First-principles data

At the LAK level, monoclinic Al2Ga3InN6 (Pm) (uniaxially strained by -1% along [010]) shows a calculated smallest direct gap of 2.217 eV. According to DFT-PBEsol, cubic HgMgNaNd (F-43m) (remark: not the ground state) has a volume of 26.1 Å³/atom. At the DFT-PBEsol level, Pb3SnO (Pm-3m) (on the lattice of Ca3SnO) shows a mean distance to the nearest neighbour of 2.587 Å and a mean distance from the Pb site to its 2 nearest neighbours of 2.389 Å. According to HSE06@PBE, rhombohedral MgPbSSe (R3m) ((11-20) biaxial strain, ε∥ = -2.4%, ε⊥ = 0) has a calculated smallest direct gap of 1.589 eV. According to rSCAN, GeSc2Te4 (I-4m2) (remark: doubtful: it includes the strain energy of another functional's geometry) has a formation energy of -0.93 eV/atom. As measured, Ge (P43212) has a volume of 20.45 Å³/atom (diffraction). According to PET-OMAD-S (machine-learned potential), tetragonal Ge (P4_32_12) has a volume of 20.2 Å³/atom. Experimentally, AgGaO2 (3-layer polytype, R-3m) has a band gap of 2.5 eV (powder, diffuse reflectance). At the PW91 level, 2H-AgGaO2 (P6_3/mmc) shows a calculated band gap of 0.58 eV. At the PBE+D3(BJ) level, hexagonal CuSe (P6_3/mmc) (starting prototype: NiAs) shows a volume of 16.4 Å³/atom.